{"compound": "tetragonal Sn3CuO4", "space_group": "#99", "system": "gallium atom occupying a tin lattice site (GaSn) (site 3 of 3), 1/12 substitution", "method": "SevenNet-0 (machine-learned potential)", "remark": "doubtful: it includes the strain energy of another functional's geometry", "energy of substitution [eV]": 0.31}
{"compound": "brucite (MgH2O2)", "system": "2D form, 5-layer", "method": "optB86b-vdW", "IP [eV]": 4.59}
{"compound": "orthorhombic Bi2Se3 (bismuth(III) selenide)", "space_group": "#62", "system": "(100)-oriented surface, film 17.5 angstroms in thickness", "method": "HSE06", "IP [eV]": 5.60}
{"compound": "1T-hafnium diselenide", "system": "2D form, 4-layer", "method": "PBE0@PBE", "calculated band-gap energy [eV]": 1.78, "measured": "bulk HfSe2 (CdI2-type layered hexagonal, P-3m1): band gap 1.22 eV (single crystal, 300 K, optical absorption)"}
{"compound": "orthorhombic MoW2Si6", "space_group": "#69", "system": "chromium atom occupying a tungsten lattice site (CrW), 1/6 substitution", "method": "LDA", "D(E) averaged from about 0.4 eV below to about 0.4 eV above E_F [states/eV per atom]": 0.150}
{"compound": "orthorhombic GeSc2SeTe3", "space_group": "#44", "system": "(100)-oriented surface, film 8.6 angstroms in thickness", "method": "PBEsol", "mean nearest-neighbour distance [Å]": 2.685, "slab thickness d between the centres of the outermost atoms [Å]": 6.456, "shortest interatomic distance [Å]": 2.507}
{"compound": "FeNi3B4", "space_group": "Pm", "system": "Mo substituting for Fe, 1 in 4", "method": "PBEsol", "a-axis length [Å]": 3.950, "length of lattice vector b [Å]": 2.971, "c [Å]": 5.725, "average of the 7 shortest interatomic distances from the doping site [Å]": 2.202, "change in cell volume per atom [%]": 2.507}
{"compound": "Co2NiAl3", "space_group": "P-3m1", "system": "neutral Co-on-Al antisite (next to 6 Co and 2 Ni), 36-atom cell", "method": "r²SCAN+rVV10", "remark": "doubtful", "total spin moment per cell [Bohr magnetons]": 13.05}